Computed values

Crystal; Space group; System; Method; Remark; Result; experiment
rutile magnesium difluoride; P4₂/mnm; (100) surface plane, 4.7 Å thick; HSE06@PBE; -; electron affinity χ 2.70 eV; -
Cu2InGaSe4; I-42m; -; HSEsol; -; calculated electronic band gap 0.77 eV; -
MoO₃ (molybdic anhydride); Ama2; -; PBE+D3(BJ); -; formation energy per atom -1.92 eV/atom; MoO3 (Pnma): formation enthalpy -1.931 eV/atom (298 K, Kubaschewski thermochemical tables)
Al₄As₂PSb; R3m; Si_Sb center, 1 in every 4 substituted; PBE+D3(BJ); doubtful: the moment doesn't fit the electron count, so bands are partly filled on this k-mesh; "net μ_spin per cell 0.555 Bohr magnetons; maximum spin magnetic moment on a single atom 0.051 Bohr magnetons"; -
CrTaSe4; Pmn21; sheet, 2 layers; PBE; -; E_vac − EF 5.22 eV; -
A15 Nb3Ga; Pm-3n; -; r2SCAN; -; V/N 17.2 A^3/atom; volume 17.21 Å³/atom (diffraction)
InN₃Sc₂; Immm; (001) surface plane, 14.4 Å thick; LDA; -; ionisation energy 4.07 eV; -
BiGeSbTe₄; R3m; free-standing 2D crystal, layer count 1; r2SCAN+rVV10; doubtful; electron affinity χ 4.24 eV; -